DFT results

PBEsol gives Au5Pt (Cmmm) ((100) in-plane biaxial strain of -1.2%) (remark: without LO-TO splitting) an ω_max(Γ) of 166 cm^-1.
GAM predicts that InZn2Ca (P4/mmm) has a cell volume per atom of 23 Å3/atom.
r2SCAN predicts that NaAlSnTeSe3 (P1) (remark: without LO-TO splitting) has an ω_max(Γ) of 376 cm^-1.
PBEsol gives FeHf4 (I4/m) (P = 6 GPa) (remark: without LO-TO splitting) an ω_max(Γ) of 186 cm^-1.
TASK predicts that AuIr3 (R-3m) has an electronic density of states near the Fermi level (within about 0.2 eV) of 0.843 states/eV per atom and an average Fermi velocity of 5.720 10⁵ m/s.
PBEsol gives half-Heusler PtMgSb a cell volume per atom of 21 Å3/atom.
PET-OMat-S+D3(BJ) (machine-learned potential) gives Mg4Ca2SSe5 (P-1) a compression modulus of 62 GPa.
PBEsol predicts that EuOH (R-3m) ((0001) in-plane biaxial strain of -3%) (remark: without LO-TO splitting) has an ω_max(Γ) of 954 cm^-1.
HSE06 gives elpasolite-type AlNaCs2F6 ((001) biaxial strain, ε∥ = +2%, ε⊥ = 0) a computed band gap of 8.7 eV.
r2SCAN predicts that TaZrMg2N4 (P2/m) has a Zr-site bond length averaged over the 6 nearest neighbours of 2.217 Å.
r2SCAN predicts that W3MoO12 (Pm) ((001) biaxial strain, ε∥ = +1.6%, ε⊥ = 0) (remark: without LO-TO splitting) has an ω_max(Γ) of 1015 cm^-1.
HSE06 gives chalcopyrite ZnSiSb2 a computed band gap of 1.2 eV.
vdW-DF2 predicts that zirconium diselenide (ZrSe2) (R3m) has a computed Eg (direct) of 0.902 eV. In experiments on ZrSe2 (P-3m1), the smallest direct gap is 1.61 eV.
PBEsol predicts that Nb2Ta2CN (P3m1) ((0001) in-plane biaxial strain of +1%) has a cell volume per atom of 14 Å3/atom.
PBEsol predicts that CuCrTa2 (Fm-3m) has a minimum optical phonon frequency ω_min at the Γ point (imaginary modes negative) of 145.2 cm^-1.
HSE06 gives TiTa2N3 (P6_3/mmc) a computed band gap of 0.0 eV.
r2SCAN+SOC predicts that PbGeTe4 (I422) has an E_form of 0.0 eV atom⁻¹.
HSE06 predicts that half-Heusler SnAuSc (F-43m) has a cell volume per atom of 22 Å3/atom. As measured, it has a volume of 22.04 Å³/atom (diffraction).
r2SCAN+SOC predicts that Mo7Ge (Pm-3) has a cell volume per atom of 16 Å3/atom.
r2SCAN predicts that In6NP4As (P3m1) (P = 2 GPa) has a cell volume per atom of 24 Å3/atom.
PET-OMAD-S (machine-learned potential) predicts that In4N2PAs (I-4) (+3% biaxial strain in the (001) plane, other dimensions held) has an energy relative to the unstrained structure of 20.51 meV/atom and an average in-plane normal stress (+ tensile, − compressive) of 5.090 GPa.
LDA predicts that Al4Ru5IrMo2 (I4/mmm) (remark: doubtful: it includes the strain energy of another functional's geometry) has an E_form of -0.5 eV atom⁻¹.
MS1 predicts that B1 beryllium telluride has an electronic density of states near the Fermi level (within about 0.2 eV) of 0.298 states/eV per atom, an average Fermi velocity of 7.262 10⁵ m/s and an energy difference ΔE with respect to the zincblende phase of 578.3 meV/atom.
PBEsol+SOC gives LaTeF (P63/mmc) a computed band gap of 0.5 eV.
r2SCAN gives Sn2Pt2Rh (P-3m1) (with the lattice vectors of RhPt2Ga2) (remark: without LO-TO splitting) an ω_max(Γ) of 269 cm^-1.
PET-MAD-S 1.6 (machine-learned potential) gives YZrZn4 (F-43m) a compression modulus of 84 GPa.
r2SCAN+SOC gives Ti3TaN (Pm-3m) an electronic density of states near the Fermi level (within about 0.2 eV) of 0.521 states/eV per atom.
MACE-MPA-0 (machine-learned potential) predicts that Mg2C (Fm-3m) has a cell volume per atom of 14 Å3/atom.
MACE-MPA-0 (machine-learned potential) gives silver indium selenide (AgInSe2) (R-3m) ((11-20) in-plane biaxial strain of -1.5%) (remark: without LO-TO splitting) an ω_max(Γ) of 147 cm^-1. Experimentally, unstrained AgInSe2 (I-42d) has a highest zone-centre phonon of 219 cm⁻¹ (single crystal, polarised far-infrared reflectivity at room temperature).
HSE12s predicts that Sn2FeMn (Fm-3m) has a computed band gap of 0.0 eV.
HISS+SOC predicts that Zr3Mg (P-6m2) has an electronic density of states near the Fermi level (within about 0.2 eV) of 0.623 states/eV per atom and an average Fermi velocity of 3.664 10⁵ m/s.
HSE06 predicts that ZrHfO (P3m1) (+3.6% [0001]/[1-100] shear strain) has an electronic density of states near the Fermi level (within about 0.2 eV) of 0.213 states/eV per atom and an average Fermi velocity of 7.084 10⁵ m/s.